First-principles data

W3TeO12 (Pmm2)
functional: DFT (PBEsol)
remark: doubtful
hole effective mass mh* harmonically averaged over directions: 1.647 m0

SiO2 (P6_322)
functional: r2SCAN meta-GGA
conduction-band effective mass: 0.57 m0
experiment: SiO2 (amorphous): electron mass = 0.5 m_e (film, tunnelling effective mass, thermally grown thin oxide, Fowler-Nordheim tunnelling)

TaWS2Se2 (P-6m2), +0.8% uniaxial strain along [11-20]
functional: DFT-LDA
mean density of states in a window of roughly ±0.2 eV centred on EF: 0.449 states/eV per atom

intermetallic Fe7Ru (Im-3m)
functional: DFT (PBEsol)
mean density of states in a window of roughly ±0.2 eV centred on EF: 1.030 states/eV per atom
spin polarization P close to the Fermi level: 42.30 %
maximum local spin moment: 2.333 μ_B

VRu2NbO8 (Pm)
functional: DFT (PBEsol)
E_f: -1.86 eV per atom

potassium sodium chloride (KNa2Cl3) (Immm)
functional: AM05
V/N: 26.2 A^3/atom

CrTiCN (Cm), at 1.5 GPa
functional: CHGNet 0.3.0 (machine-learned potential)
V/N: 9.1 A^3/atom

strontium indium tantalum oxide (Sr2InTaO6) (I4/m)
functional: MACE-MPA-0 (machine-learned potential)
V/N: 13.9 A^3/atom
experiment: volume = 13.68 Å³/atom (diffraction)

α-CuInSe2, -1% biaxial strain parallel to (001)
functional: DFT (PBE)
energy relative to the unstrained structure: 1.040 meV atom⁻¹
mean in-plane stress (negative in compression): -0.593 GPa

ScTaBi2Cl2 (P2/m)
functional: PBE+D3(BJ)
mean density of states in a window of roughly ±0.2 eV centred on EF: 0.507 states/eV per atom

PtNi3Ge2Si2 (Pm)
functional: r2SCAN meta-GGA
mean density of states in a window of roughly ±0.2 eV centred on EF: 0.312 states/eV per atom

W4SeTe7 (Pm), -3% biaxial strain parallel to (001)
functional: DFT-LDA
remark: doubtful: the average over energy may be far from the value at the Fermi level itself, and can even change the other way
mean density of states in a window of roughly ±0.4 eV centred on EF: 0.270 states/eV per atom

Cs3Ta2NbO9 (P-3m1)
functional: SevenNet-l3i5 (machine-learned potential)
V/N: 14.3 A^3/atom

gallium aluminum fluoride (GaAl2F9) (P4/mmm)
functional: DFT (PBEsol)
E_f: -3.18 eV per atom

GaAl2As2P (Cm), under uniaxial strain of +3.6% in the [100] direction
functional: AM05
hole effective mass mh* harmonically averaged over directions: 0.209 m0

WMoS2Se2 (Cm), shear strain of +3.6% between the [010] and [001] directions
functional: GW (G0W0 from PBE)
calculated Eg (direct): 1.847 eV
experiment: WMoS2Se2 (alloy, P63/mmc): optical gap = 1.74 eV (nanostructure, UV-Vis absorbance)

In8P3As2Sb3 (Pm), -3% biaxial strain parallel to (100)
functional: DFT (PBEsol)
a-axis lattice constant: 7.668 Å
unit-cell parameter b: 8.457 Å
c-axis length: 7.342 Å
volumetric mass density: 5.614 g cm⁻³
average nearest-neighbor distance ⟨dNN⟩: 2.577 Å
smallest first-neighbour distance of indium: 2.505 Å

AgY (Pm-3m)
functional: rSCAN
mean density of states in a window of roughly ±0.2 eV centred on EF: 0.597 states/eV per atom
average Fermi velocity: 5.972 10⁵ m/s

zirconium hafnium oxide (ZrHf3O8) (Pmm2)
functional: MACE-MPA-0 (machine-learned potential)
E_f: -3.55 eV per atom

Ge2SnSiO8 (P1), -0.75% biaxial strain parallel to (001)
functional: DFT (PBEsol)
distance from tin to the furthest atom in its first coordination sphere: 1.946 Å
strain perpendicular to the (001) plane: 0.282 %

CuPt-ordered Ga2PAs (R3m), -1% biaxial strain parallel to (0001)
functional: PBE0@PBE
calculated E_gap: 2.51 eV
experiment: unstrained Ga2PAs (alloy, F-43m): band gap = 2.0 eV (300 K)

NiAs-type PtSn, under uniaxial strain of +2% in the [11-20] direction
functional: WC
electronic DOS g(EF): 0.389 states/eV per atom
average Fermi velocity: 9.361 10⁵ m/s

In3GaTe4 (I-42m)
functional: DFT-LDA
V/N: 29.1 A^3/atom

cesium copper bromide (CsCu2Br3) (Cmcm), under uniaxial strain of +1% in the [010] direction
functional: PBE+D3
hole effective mass mh* harmonically averaged over directions: 1.871 m0

lanthanum iron ruthenium silicide (La4FeRu3Si4) (I-42m)
functional: PW91
remark: doubtful: it includes the strain energy of another functional's geometry
E_f: -0.68 eV per atom

intermetallic CoPtFe (P3m1)
functional: DFT (PBEsol)
mean density of states in a window of roughly ±0.2 eV centred on EF: 1.189 states/eV per atom
average Fermi velocity: 2.725 10⁵ m/s
spin polarization P close to the Fermi level: -65.21 %
maximum local spin moment: 2.691 μ_B

manganese germanide (Mn3Ge) (P6_3/mmc)
functional: AM05
magnetic moment: 1.09 Bohr magnetons per atom
experiment: Mn3Ge (D0_22, I4/mmm): saturation moment per atom = 0.23 μB (298 K, composition Mn3.4Ge)

lead aluminum titanium oxide (PbAl2TiO6) (Imm2), cell parameters taken from PbAl2HfO6
functional: DFT (PBE)
average nearest-neighbor distance ⟨dNN⟩: 1.941 Å
average Ti-site bond length (5 nearest neighbors): 2.005 Å

tantalum tungsten selenide (TaWSe4) (C2/m)
functional: PBE+D3(BJ)
a-axis lattice constant: 25.93 Å
unit-cell parameter b: 3.355 Å
c-axis length: 5.811 Å
volumetric mass density: 9.174 g cm⁻³
average nearest-neighbor distance ⟨dNN⟩: 2.552 Å
cell angle beta (conventional cell): 102.9 deg
experiment: W0.50Ta0.50Se2 (alloy, CdCl2 type, R-3m): density = 8.999 g/cm³ (powder, X-ray density)

mercury magnesium sulfide (HgMg3S4) (Pm), external pressure of 4.5 GPa
functional: DFT (PBEsol)
a-axis lattice constant: 6.390 Å
unit-cell parameter b: 3.989 Å
c-axis length: 6.817 Å
volumetric mass density: 3.840 g cm⁻³
average nearest-neighbor distance ⟨dNN⟩: 2.401 Å
average Mg-site bond length (4 nearest neighbors): 2.393 Å

niobium phosphide (NbP) (Fm-3m)
functional: DFT (PBE)
mean density of states in a window of roughly ±0.2 eV centred on EF: 0.756 states/eV per atom
polycrystalline shear modulus in the Voigt-Reuss-Hill approximation: 78.98 GPa
Hill-averaged Young's modulus: 205.3 GPa
elastic stiffness coefficient c11: 401.8 GPa
elastic stiffness coefficient c12: 55.33 GPa
elastic stiffness coefficient c44: 43.75 GPa

CaMg2Sb2 (P-3m1)
functional: DFT (PBEsol)
V/N: 27.8 A^3/atom
experiment: volume = 28.51 Å³/atom (diffraction)